Simulation summary

With r2SCAN+U, we obtain for Fe2B2O5 in P-1 (remark: without scattering by spins) a lattice thermal conductivity along a at 300 K by the Boltzmann equation in r2SCAN+U of 3.97 W/(m K), a lattice thermal conductivity along b at 300 K by the Boltzmann equation in r2SCAN+U of 3.96 W/(m K), a lattice thermal conductivity along c at 300 K by the Boltzmann equation in r2SCAN+U of 3.48 W/(m K), a lattice thermal conductivity in its best direction at 300 K by the Boltzmann equation in r2SCAN+U of 4.56 W/(m K) and a mean lattice thermal conductivity with one isotope of each element at 300 K by the Boltzmann equation in r2SCAN+U of 3.82 W/(m K). With r2SCAN, with independent particles, we obtain for ZrFe6Ge6 in P6/mmm a film's extinction coefficient k at 365 nm of 2.65 and a film's refractive index n at 365 nm of 3.28. With DFT-r2SCAN, we obtain for the (101) surface of La2ZnSb4 in P-4m2 a surface energy of 0.74 J/m2. With PBEsol, from the optical spectrum, we obtain for Ni5Ge3 in C2/c (wavelength: 250, thickness: 10) a plasma energy of the free electrons of 3.50 eV. With DFT-r2SCAN, we obtain for the (120) facet of calcium scandium oxide in Cmce a surface energy of 1.00 J/m2. With r2SCAN+rVV10, we obtain for the (101) surface of HgZnSn2Sb4 in I-4 a surface energy of 0.57 J/m2. Calculations on dolomite-type barium titanium borate with DFT-r2SCAN yield a volume of 12.0 Å³/atom. In the lab, it shows a volume of 11.92 Å³/atom (diffraction). Calculations on SnGaPd4 in Pnma with DFT-r2SCAN yield a bulk modulus of 131 GPa.